First-principles data

AgMnF4 [I41md] by DFT-PBE => computed lowest direct bandgap 1.34 eV
orthorhombic dipotassium manganate (K$_{2}$MnO$_{4}$) [Cmcm] by r2SCAN+U => computed lowest direct bandgap 0.51 eV
monoclinic AuLi$_{5}$O$_{4}$ [C2/m] by DFT-HSE06 => computed lowest direct bandgap 3.88 eV
orthorhombic RbCsS [Pnma] by DFT-HSE06 => computed lowest direct bandgap 3.32 eV
cubic NbTlF$_{3}$ [Pm$\bar{3}$m] by DFT-HSE06 => computed lowest direct bandgap 0.59 eV
orthorhombic Be$_{2}$PbGe$_{2}$O$_{7}$ [Pmn2$_{1}$] by DFT-r2SCAN => computed lowest direct bandgap 4.75 eV
rhombohedral AlGaZn$_{3}$Se$_{6}$ [R3] by r2SCANh => computed lowest direct bandgap 2.69 eV, mass density 4.84 g cm⁻³, ΔE vs. competing phases 23 meV atom⁻¹
KMn4AsS3 [P4/mmm] by DFT-r2SCAN => computed lowest direct bandgap 1.49 eV
Ra2CuAlS4 [Fddd] by DFT-HSE06 => computed lowest direct bandgap 3.28 eV, mass density 5.35 g cm⁻³, ΔE vs. competing phases 27 meV atom⁻¹
CaSbF7 [P42/m] by DFT-HSE06 => computed lowest direct bandgap 6.45 eV
TlYO2 [P63/mmc] by DFT-PBE => computed lowest direct bandgap 1.67 eV
orthorhombic Ca$_{2}$TlNaS$_{4}$ [Cmmm] by DFT-HSE06 => computed lowest direct bandgap 1.49 eV
trigonal Be$_{2}$Tl$_{3}$NaF$_{8}$ [P$\bar{3}$m1] by DFT-HSE06 => computed lowest direct bandgap 5.41 eV, mass density 6.03 g cm⁻³, ΔE vs. competing phases 1 meV atom⁻¹
Hg2NiWO6 [Imm2] by DFT-r2SCAN => computed lowest direct bandgap 0.55 eV
orthorhombic Pt$_{3}$MgO$_{6}$ [Cmmm] by DFT-HSE06 => computed lowest direct bandgap 1.37 eV
rhombohedral chromic chloride [R$\bar{3}$] by r2SCAN+U => computed lowest direct bandgap 2.72 eV [experimental value: optical gap = 1.76 eV (single crystal, low-temperature absorbance)]